Formula & Symmetry & System & experiment & Method & Result \\
\hline
delafossite PdCoO2 & - & under 5 GPa & PdCoO2 (R-3m) at ambient pressure: plasma energy 4.09 eV (single crystal, in the basal plane, Drude fit to the optical conductivity) & r2SCAN meta-GGA & D(E) averaged from about 0.2 eV below to about 0.2 eV above E_F 0.116 states/eV per atom; isotropically averaged Drude plasma energy 3.868 eV; intraband plasma energy for polarisation parallel to the basal plane 4.734 eV; (ρλ)_avg over directions 22.97 10⁻¹⁶ Ω m²; ρ_0λ within the basal plane 15.34 10⁻¹⁶ Ω m² \\
ordered Sn0.25Si0.25Ge0.5 & P3m1 & - & - & HSE12s & D(E) averaged from about 0.2 eV below to about 0.2 eV above E_F 0.014 states/eV per atom \\
Heusler HfPd2Sn & Fm-3m & - & - & MS2 & D(E) averaged from about 0.2 eV below to about 0.2 eV above E_F 0.389 states/eV per atom; avg. Fermi velocity v_F 5.277 10⁵ m/s \\
Sc3MgGa2 & P4/mmm & - & - & r2SCAN meta-GGA & D(E) averaged from about 0.2 eV below to about 0.2 eV above E_F 0.583 states/eV per atom \\
AuPdAgIn & Pmmm & - & - & optB88-vdW & D(E) averaged from about 0.2 eV below to about 0.2 eV above E_F 0.406 states/eV per atom; avg. Fermi velocity v_F 7.466 10⁵ m/s \\
SrAgIn & Imm2 & -0.75% (001) biaxial strain & - & r²SCAN+rVV10 & D(E) averaged from about 0.2 eV below to about 0.2 eV above E_F 0.528 states/eV per atom; strain-induced change in total energy 0.732 meV/atom; average of the two in-plane principal stresses (tension taken as positive) -0.544 GPa \\
RbVI6 & C2/m & - & - & DFT (PBEsol) & D(E) averaged from about 0.2 eV below to about 0.2 eV above E_F 0.843 states/eV per atom; spin polarization P close to the Fermi level 57.95 %; largest atomic spin magnetic moment 1.210 Bohr magnetons \\
TiWS2Se2 & Cm & - & - & r²SCAN+SOC & D(E) averaged from about 0.2 eV below to about 0.2 eV above E_F 0.445 states/eV per atom \\
BaPdSn & P63/mmc & on the lattice of BaCuSn & - & vdW-DF-C09 & D(E) averaged from about 0.2 eV below to about 0.2 eV above E_F 1.019 states/eV per atom \\
MgAl2B6 & P6/mmm & - & - & optB86b-vdW & D(E) averaged from about 0.2 eV below to about 0.2 eV above E_F 0.092 states/eV per atom \\
W2N & P63/mmc & +1.6% biaxial strain in the (0001) plane, other dimensions held & - & DFT (PBEsol) & D(E) averaged from about 0.2 eV below to about 0.2 eV above E_F 0.671 states/eV per atom; strain-induced change in total energy 16.31 meV/atom; average of the two in-plane principal stresses (tension taken as positive) 13.07 GPa \\
HfPd2Si & P63/mmc & fixed HfPd2Al cell & - & DFT-LDA & D(E) averaged from about 0.2 eV below to about 0.2 eV above E_F 0.631 states/eV per atom \\